Mg6SeTe5 in Cmmm by HSE06@PBE → calculated minimum vertical band gap 1.257 eV
tungsten(IV) oxide in P6$_3$/mmc by HSE06@PBE → calculated minimum vertical band gap 2.321 eV
indium scandium zinc oxide InScZnO$_4$ in R3m by GGA-PBE → calculated minimum vertical band gap 2.049 eV
orthorhombic Cu$_3$AsS$_4$, biaxially strained by +1.6% in the (001) plane by SCAN (remark: doubtful: the gap is so narrow that the bands may be crossed or inverted) → calculated minimum vertical band gap 0.060 eV; vs measured: unstrained Cu3AsS4 (Pmn21): smallest direct gap = 1.44 eV (optical and photocurrent spectra)
SiGe in Imm2 by DFT-LDA → calculated minimum vertical band gap 0.352 eV
silver copper oxide AgCu$_7$O$_4$ in P2/m, biaxially strained by +1.5% in the (010) plane by GGA-PBEsol → calculated minimum vertical band gap 0.517 eV
ordered Hf$_{0.5}$Zr$_{0.5}$S$_{0.75}$Se$_{1.25}$ in P3m1, biaxially strained by +2% in the (0001) plane by r2SCAN meta-GGA → calculated minimum vertical band gap 1.319 eV
cesium barium bromide Cs$_4$BaBr$_6$ in R$\bar{3}$c, ε = +3.6% along [11$\bar{2}$0], all other strain components zero by HSE06@PBE → calculated minimum vertical band gap 5.290 eV
strontium niobium oxide Sr$_4$Nb$_2$O$_9$ in P$\bar{3}$m1 by r2SCAN meta-GGA → calculated minimum vertical band gap 3.528 eV
ordered PbSe$_{0.6}$Te$_{0.4}$ in C2/m, biaxially strained by -0.8% in the (0001) plane by r2SCAN0 → calculated minimum vertical band gap 1.640 eV
AgGaSeTe in Cc, +2.4% biaxial strain in the (001) plane, other dimensions held by GGA-PBE → calculated minimum vertical band gap 0.175 eV
Zn2STe in P3m1, -2.25% biaxial strain in the (11-20) plane by GW (G₀W₀@PBE) → calculated minimum vertical band gap 1.084 eV
ordered Mg$_{0.5}$Cd$_{0.5}$GeP$_2$ in I$\bar{4}$, biaxially strained by -1.2% in the (001) plane by vdW-DF → calculated minimum vertical band gap 1.594 eV
MgBrI in P3m1, ε = +1.6% along [11$\bar{2}$0], all other strain components zero by GW (G₀W₀@PBE) → calculated minimum vertical band gap 4.837 eV
ordered Al$_{1.5}$Ga$_{0.5}$O$_3$ in Cm, (010) in-plane biaxial strain of -4.5%, no out-of-plane cell relaxation by DFT-LDA → calculated minimum vertical band gap 4.802 eV; vs measured: Al1.5Ga0.5O3 (alloy, R-3c): band gap = 7.88 eV (film, XPS energy-loss onset)
elemental sulfur in P3$_1$21, at 1.5 GPa by HSE06 hybrid DFT → calculated minimum vertical band gap 2.794 eV